First-principles data

## Rh2Zr3Si4 (C2/m)
DFT-r2SCAN results
cell volume per atom: 16 Å³/atom

## Nb4ScS8 (P6_3/mmc)
DFT-r2SCAN results
cell volume per atom: 19 Å³/atom

## Sn3In3La10 (P-62m)
DFT-r2SCAN results
cell volume per atom: 35 Å³/atom

## UH12C8O6 (P-1)
r2SCAN+rVV10 results
cell volume per atom: 9 Å³/atom
observed: volume 9.39 Å³/atom (298 K, diffraction)

## Ti7As2S2 (Imm2)
DFT-r2SCAN results
cell volume per atom: 15 Å³/atom

## ScZnTlF6 (Imma)
DFT-r2SCAN results
cell volume per atom: 17 Å³/atom

## Ni2Sc3Ge3 (Cmcm)
DFT-r2SCAN results
cell volume per atom: 16 Å³/atom

## Sn3Te2S (C2/c)
r2SCAN+rVV10 results
cell volume per atom: 29 Å³/atom

## ScCe2LiS5 (Cmc2_1)
DFT-r2SCAN results
cell volume per atom: 21 Å³/atom

## La5Se7 (C2/m)
r2SCAN+rVV10 results
cell volume per atom: 30 Å³/atom

## Y2RhCu (P4/mmm)
DFT-r2SCAN results
cell volume per atom: 20 Å³/atom

## Ga3Au8Ca3 (C2/m)
DFT-r2SCAN results
cell volume per atom: 20 Å³/atom

## WK3F7 (Cm)
r2SCAN+U results
cell volume per atom: 17 Å³/atom

## GdBaO2 (R-3m)
DFT-r2SCAN results
cell volume per atom: 17 Å³/atom

## ZrTi2Rh (P4/mmm)
DFT-r2SCAN results
cell volume per atom: 17 Å³/atom

## NaCu2O2 (Pnma)
DFT-r2SCAN results
cell volume per atom: 12 Å³/atom